Calculated properties

## EuOs₂Ge₂ [#139]
DFT (r2SCAN) results
mean atomic volume: 18.4 Å³/atom

## PdTa2S6 [C2/m]
hybrid DFT (HSE06) results
computed bandgap energy: 0.31 eV
experimental value: PdTa2S6 (C2/m): band gap = 0.82 eV (nanostructure, 3 layers)

## CaNi4Sn [Cmmm]
r2SCAN+rVV10 results
mean atomic volume: 14.9 Å³/atom

## HSi₂O₃F [#5]
hybrid DFT (HSE06) results
computed direct band gap: 8.23 eV